{"formula": "hexagonal Ti4GeN3", "sg": "P6_3/mmc, hexagonal", "xc": "r²SCAN", "bulk modulus [GPa]": 225}
{"formula": "(01-12)-oriented rhombohedral Hg2Ti5C3 surface", "sg": "R-3m, rhombohedral", "xc": "r²SCAN", "work function [eV]": 4.02}
{"formula": "SrCa3O4", "sg": "C2/m", "case": "(31-1) surface", "xc": "the study of adsorption in HSE06 (starting from r2SCAN's structures)", "adsorption energy of F by HSE06 [eV]": 0.975}
{"formula": "(01-11)-oriented trigonal ordered Ge0.125Si0.875O2 surface", "sg": "P3_121, trigonal", "xc": "r²SCAN", "surface energy [J/m²]": 1.31}
{"formula": "Zr2NiAl3", "sg": "R-3m", "case": "(11-23) surface", "xc": "r²SCAN", "surface energy [J/m²]": 1.92}
{"formula": "BaPtAs", "sg": "P213", "xc": "r²SCAN", "density [g/cm³]": 8.75, "energy above competing phases [meV/atom]": -107, "cohesive energy [eV/atom]": 4.69, "states at Fermi level [per eV per atom]": 0.28}
{"formula": "BaNi2Cd", "sg": "Pmma", "xc": "r²SCAN", "formation energy [eV per atom]": -0.07}
{"formula": "(100)-oriented monoclinic Cs2SiB4O9 surface", "sg": "C2, monoclinic", "xc": "r²SCAN", "ionization energy [eV]": 5.62}
{"formula": "triclinic Y2Se5O13", "sg": "P-1, triclinic", "xc": "r2SCAN+rVV10", "density [g/cm³]": 4.48, "energy above competing phases [meV/atom]": -5, "cohesive energy [eV/atom]": 4.65}
{"formula": "orthorhombic PdPS", "sg": "Pbcn, orthorhombic", "xc": "HSE06+D3", "calculated least direct gap [eV]": 1.97, "calculated band gap with spin-orbit coupling [eV]": 1.75, "density [g/cm³]": 5.44, "energy above competing phases [meV/atom]": -68, "lab value": "band gap = 1.4 eV (single crystal, 300 to 450 K, thermal gap, twice the activation energy, resistivity vs temperature), optical gap = 1.38 eV (single crystal, 298 K, optical transmission), density = 5.23 g/cm³ (PdPS type, 298 K, X-ray density)"}
{"formula": "orthorhombic NiZnGeO4", "sg": "Imma, orthorhombic", "xc": "r2SCAN+U", "magnetic moment [μB per atom]": 0.00}
{"formula": "orthorhombic Ba5P2O2", "sg": "Ima2, orthorhombic", "xc": "HSE06", "calculated band gap [eV]": 1.84}
{"formula": "tetragonal GaSc5Te4", "sg": "I4/m, tetragonal", "xc": "r2SCAN+rVV10", "bulk modulus [GPa]": 67}
{"formula": "cubic BaSnO3", "sg": "Pm-3m", "xc": "r2SCAN+rVV10", "volume [Å³ per atom]": 14.0, "lab value": "volume = 13.87 Å³/atom (diffraction)"}
{"formula": "(021)-oriented orthorhombic Nb2LiO5 surface", "sg": "Cmcm, orthorhombic", "xc": "r²SCAN", "surface energy [J/m²]": 0.90}
{"formula": "HfTi4N4", "sg": "I4/m", "xc": "r²SCAN", "shear modulus [GPa]": 139, "Young's modulus [GPa]": 351}
{"formula": "hexagonal Pb3MgLi5", "sg": "P6_3/mcm, hexagonal", "xc": "r²SCAN", "density [g/cm³]": 6.13, "energy above competing phases [meV/atom]": 29, "cohesive energy [eV/atom]": 2.32, "states at Fermi level [per eV per atom]": 0.32}
{"formula": "M'-TaLuO4", "sg": "P2/c, monoclinic", "case": "zirconium incorporated on the tantalum sublattice (Zr_Ta)", "xc": "r2SCAN, against HSE06's band edges", "defect's acceptor level, above the valence-band top [eV]": 1.15, "defect's deepest level, from the nearer band edge [eV]": 1.15}
{"formula": "alpha-Ga4GeO8", "sg": "C2/m, monoclinic", "xc": "an optimally tuned hybrid (PBE-based)", "tuned share of exact exchange at short range [%]": 27.0, "spread of the Wannier function that it's tuned on [Å²]": 0.93}
{"formula": "Pt5Cu2Sn", "sg": "Pbam", "xc": "r²SCAN", "volume [Å³ per atom]": 15.0}
{"formula": "orthorhombic BeAgZr", "sg": "Cmcm, orthorhombic", "xc": "r²SCAN", "density [g/cm³]": 7.17, "energy above competing phases [meV/atom]": -13, "cohesive energy [eV/atom]": 4.30, "states at Fermi level [per eV per atom]": 0.56}
{"formula": "(001)-oriented triclinic BiP5 surface", "sg": "P-1, triclinic", "xc": "r2SCAN+rVV10", "ionization energy [eV]": 4.55}
{"formula": "schafarzikite-type MgSb2O4", "xc": "a hybrid's calculation of manganese's light (HSE06 ΔSCF on r2SCAN+U's structure, scaled to measurement)", "energy of Mn²⁺'s emission [eV]": 1.616}
{"formula": "monoclinic Ba2CaB2O6", "sg": "C2/m, monoclinic", "xc": "a calculation of Ce³⁺'s light (r2SCAN+U ΔSCF and a learned potential's force constants)", "width of each of Ce³⁺'s two emission bands at 300 K [meV]": 321}
{"formula": "monoclinic GaCsH3", "sg": "C2/m, monoclinic", "case": "zinc incorporated on the gallium sublattice (Zn_Ga)", "xc": "r2SCAN, against HSE06's band edges", "defect's donor level, below the conduction-band bottom [eV]": 1.89, "defect's deepest level, from the nearer band edge [eV]": 1.89, "dopant acceptor level above the valence-band top [eV]": 2.23}
{"formula": "tetragonal Al2ZnS4", "sg": "I-4, tetragonal", "xc": "r2SCAN+rVV10", "binding energy of a hydrogen-like donor [meV]": 136.0, "orbital radius of a hydrogen-like donor [Å]": 7.1, "static permittivity that screens a point charge": 7.4}
{"formula": "tetragonal Mo6Ta", "sg": "I4/mmm, tetragonal", "xc": "r²SCAN", "density [g/cm³]": 11.27, "energy above competing phases [meV/atom]": 0, "cohesive energy [eV/atom]": 6.05, "states at Fermi level [per eV per atom]": 0.39}
{"formula": "monoclinic HgMg2Se3", "sg": "Cc, monoclinic", "xc": "HSEsol", "formation energy [eV per atom]": -1.04}
{"formula": "Mg2In2Se4S", "sg": "P-3m1", "xc": "r2SCAN+rVV10", "bulk modulus [GPa]": 38}
{"formula": "BaZr(AsO4)2", "sg": "C2/m", "xc": "HSE06", "magnetic moment [μB per atom]": 0.00}
{"formula": "(20-21)-oriented hexagonal In3Pd2Gd3 surface", "sg": "P-62m, hexagonal", "xc": "r²SCAN", "surface energy [J/m²]": 1.06}
{"formula": "UFe2Ge2", "sg": "I4/mmm", "xc": "r²SCAN", "volume [Å³ per atom]": 17.0}